{"formula": "hexagonal HfB₂", "case": "under uniaxial strain of -1.6% in the [0001] direction", "xc": "optB88-vdW", "remark": "without LO-TO splitting", "highest zone-center phonon [cm⁻¹]": 777}
{"formula": "magnesium cobalt oxide MgCoO₂", "sg": "P3m1", "xc": "rigid-ion Morse (force field)", "remark": "not the ground state", "shear modulus (Hill average) [GPa]": 31.41, "Young's modulus (Hill average) [GPa]": 86.52, "elastic constant C11 [GPa]": 170.6, "elastic constant C12 [GPa]": 111.3, "elastic constant C13 [GPa]": 98.67, "elastic constant C33 [GPa]": 124.0}
{"formula": "antifluorite Rb₂O", "sg": "Fm3̄m", "observed": "volume 25.52 Å³/atom (diffraction)", "xc": "r2SCAN+D3(BJ)", "volume [Å³ per atom]": 25.2}
{"formula": "NbW3Se8", "sg": "Pmm2", "xc": "rev-vdW-DF2", "remark": "doubtful", "density of states within about 0.4 eV of the Fermi level [states/eV per atom]": 0.270}
{"formula": "SiGe", "sg": "P3m1", "case": "at p = 1 GPa", "xc": "GFN1-xTB (tight binding)", "volume [Å³ per atom]": 22.8}
{"formula": "NaCl-type CsI", "case": "+3% (111) biaxial strain, out-of-plane dimension fixed", "observed": "unstrained CsI (B2 (CsCl-type), Pm-3m): band gap 6.3 eV", "xc": "GGA-PBE", "calculated smallest direct gap [eV]": 3.900}
{"formula": "ZnZrN2", "sg": "Ima2", "xc": "GGA-PBEsol", "calculated smallest direct gap [eV]": 1.064}
{"formula": "hafnium zirconium silicide HfZrSi₂", "sg": "Pmc2₁", "case": "(010) biaxial strain, ε = -0.8%", "xc": "GGA-PBE", "lattice constant a [Å]": 3.767, "lattice constant b [Å]": 5.308, "lattice constant c [Å]": 6.906, "density [g/cm³]": 7.838, "mean distance to the nearest neighbour [Å]": 2.586, "shortest distance from Hf to its first shell of neighbours [Å]": 2.711}
{"formula": "indium aluminum oxide InAlO₃", "sg": "P6₃/mmc", "case": "at p = 6 GPa", "xc": "PBEsol+D3(BJ)", "calculated smallest direct gap [eV]": 2.807}
{"formula": "tantalum zirconium titanium nitride TaZrTi₂N₄", "sg": "C2/m", "xc": "r2SCAN meta-GGA", "mean distance from the Ta site to its 6 nearest neighbours [Å]": 2.201}
{"formula": "KLiTe2", "sg": "P63/mmc", "case": "at 6 GPa", "xc": "GGA-PBEsol", "lattice constant a [Å]": 4.430, "lattice constant c [Å]": 12.85, "density [g/cm³]": 4.583, "mean distance to the nearest neighbour [Å]": 2.873, "shortest distance from Li to its first shell of neighbours [Å]": 2.896, "longest distance from Li to its first shell of neighbours [Å]": 2.896}
{"formula": "Ge5C3", "sg": "P-43m", "xc": "GGA-PBEsol", "calculated band gap [eV]": 0.00}